DFT results

Calculations on InAlO3 [R3m] ((11-20) plane strained biaxially by -2%) with HSE06@PBE yield a computed minimum direct band gap of 4.253 eV.
Calculations on CdHgZn6S8 [P3m1] (+4.5% shear strain between [11-20] and [1-100]) with Stillinger-Weber (force field) yield a strain energy per atom of 4.164 meV/atom and a shear stress of 1.386 GPa.
With PET-OMat-S (machine-learned potential), we obtain for CaYb [Pmmn] (-0.75% uniaxial strain along [100]) (remark: doubtful: it relaxed to a cell whose proportions differ from the given one's by over 8%) an atomic volume of 34.9 A^3/atom.
With HSE06@PBE, we obtain for SnPtS4 [C2/m] ((001) plane strained biaxially by -1.5%) a computed band gap of 1.20 eV.
Calculations on RhCd2 [P4/mmm] with WC (remark: without LO-TO splitting) yield an ω_max(Γ) of 235 cm^-1.
Calculations on RhAg2Cu2Al5 [Cm] with SevenNet-l3i5 (machine-learned potential) yield a bulk modulus of 109 GPa.
With HSEsol, we obtain for Ga3P2Sb [I-4m2] (with the lattice vectors of Ga3As2Sb) a computed band gap of 0.88 eV. Experiment gives Ga3P2Sb (alloy, F-43m) a band gap of 1.7 eV (film, spectroscopic ellipsometry).
Calculations on Pb2CdSeTe2 [I4mm] with DFT-PBE yield a heat of formation of -0.39 eV/atom.
With GFN1-xTB (tight binding), we obtain for SnSi5Ge6 [Cm] (+1% uniaxial strain along [010], other dimensions held) (remark: doubtful: the gap is so narrow that the bands may be inverted) a m_e* of 0.32 mₑ.
With PBE+U, we obtain for double perovskite Sr2CoTeO6 an atomic volume of 13.0 A^3/atom.
Calculations on BaSnO2 [Pma2] with DFT-PBEsol yield a computed minimum direct band gap of 1.671 eV.
Calculations on Mg3P2 [P-3m1] (+1% biaxial strain in the (0001) plane, other dimensions held) with DFT-PBEsol yield a low-frequency dielectric constant of 22.6.
Calculations on CV2 [P-3m1] with GFN1-xTB (tight binding) yield an atomic volume of 10.8 A^3/atom. When CV2 (Pbcn) is measured, the volume is 10.99 Å³/atom (diffraction).
Calculations on ordered In0.375Al0.625N [P3m1] with DFT (r2SCAN) yield a m_e* of 0.25 mₑ.
With PET-OMAD-S (machine-learned potential), we obtain for PdAl2Si2 [P-3m1] a heat of formation of -0.07 eV/atom.
Calculations on AlN with r2SCAN+D3(BJ) yield a min. optical phonon freq. at Γ (imag. as negative) of 249.6 cm^-1, an average high-frequency dielectric constant of 4.186, a polarization-averaged long-wavelength refractive index of 2.046 and a linear birefringence (e-ray index minus o-ray index) of 0.046. Experiment gives it an electronic permittivity of 4.6 and a refractive index of 2.1 (wurtzite, at 555 nm, 300 K).